Computed values

Formula; Space group; Case; Functional; Remark; Computed smallest valence-to-conduction band gap at the same k-point [eV]; experimental value
ordered Hf0.5Zr0.5O2; P-4m2, no. 115; under 16 GPa; GW (G0W0 from PBE); -; 6.019; -
CsRbPb2I6; P4/mmm, no. 123; under 4.5 GPa; DFT-PBE; -; 0.640; -
MgScSe2I; I-4m2, no. 119; under 1.5 GPa; HSE03; -; 2.541; -
SnSiO4; P21; at 4.5 GPa; HSE06@PBE; -; 4.121; -
Ga4PAs2Sb; I-42m, no. 121; -; DFT-HSE06; -; 1.357; -
wurtzite SiC; -; starting from the wurtzite structure; DFT-PBEsol; -; 3.858; SiC (cubic, F-43m): smallest direct gap 6.0 eV (300 K)
BeAl2P2S; P-6m2, no. 187; -; rSCAN; -; 1.331; -
CuBr; -; sheet, on the lattice of CuI; DFT-PBE; -; 1.524; -
gamma-GaSe; R3m; +2% biaxial strain in the (0001) plane; PBE+D3(BJ); -; 0.325; unstrained GaSe (R3m): band gap 2.0 eV
SnCdO2; P4mm; on the lattice of SnMgO2; DFT (LDA); -; 0.891; -
wurtzite BeTe; P6_3mc, no. 186; -; HSE06@PBE; -; 3.558; BeTe (F-43m): smallest direct gap 4.2 eV
SnS2; -; 2D form, uniaxial Δa/a_0 = +1.6% at fixed transverse dimensions, with a the shortest lattice vector; PW91; -; 1.769; -
ScGe2SbTe5; P3m1, no. 156; -; DFT-HSE06; -; 0.689; -
wurtzite MgO; P6_3mc, no. 186; -; revPBE; -; 3.608; MgO (rock-salt, Fm-3m): band gap 7.8 eV (approximate)
LaBiAl2O6; R32, no. 155; under biaxial strain of +3% in the (0001) plane; DFT-PBEsol; -; 2.518; -
NaCu3OS; R3m, no. 160; -; DFT-HSE06; -; 3.283; -
HfSnS4; P-3m1, no. 164; +1.6% (0001) biaxial strain, out-of-plane dimension fixed; DFT-r2SCAN; -; 2.038; -
Mg2AsF; R-3m; at 10 GPa; PW91; -; 1.777; -
ordered MoS0.5Se1.5; -; 2D form, -3% uniaxial strain along the shortest lattice vector; vdW-DF-cx; -; 1.578; -
Zn4Se2STe; Pm, no. 6; under biaxial strain of -0.75% in the (010) plane; HSE06@PBE; -; 1.803; -
Cd2SnO4; Fd-3m, no. 227; -; DFT-HSE06; -; 1.622; -
LiHgP; F-43m; +3% biaxial strain in the (111) plane; r2SCAN+D3(BJ); doubtful: the gap is so narrow that the bands may be crossed or inverted; 0.121; -
HgZn5S6; P3m1; -; PBE0; -; 2.604; -
cubic BaTiO3; Pm-3m; +2.25% shear strain between [001] and [110]; GW (G0W0 from PBE); -; 3.043; unstrained BaTiO3 (Pm-3m): band gap 3.41 eV (thermal gap from high-temperature equilibrium conductivity (above 600 C), conductivity minimum vs PO2)
ordered WS0.5Se1.5; -; 2D form, uniaxial strain of +1.6% in the sheet plane, transverse to the shortest primitive vector; HSE06@PBE; -; 1.964; -
CdZn2Te3; C222; -; SCAN; -; 0.729; -
Na2Cu4S3; C2/m; +2.4% biaxial strain in the (010) plane, other dimensions held; DFT-HSE06; -; 0.710; -
MgGeN2; P3m1, no. 156; under biaxial strain of -0.5% in the (0001) plane; mBJ; -; 1.232; MgGeN2 (Pna21): band gap 4.28 eV (film, optical transmittance)
wurtzite AlAs; P6_3mc, no. 186; -; HSE06@PBE; -; 2.395; AlAs (zincblende, F-43m): smallest direct gap 3.03 eV (300 K, excitonic gap, high impurity content, photoluminescence)
Hg2Cd2S3Se; P3m1, no. 156; -; r2SCANh; -; 0.756; -
TiGe3O8; Immm, no. 71; -; DFT-r2SCAN; -; 2.081; -
KLaMg2O4; P4/mmm, no. 123; under biaxial strain of -1.5% in the (001) plane; DFT-PBE; -; 1.226; -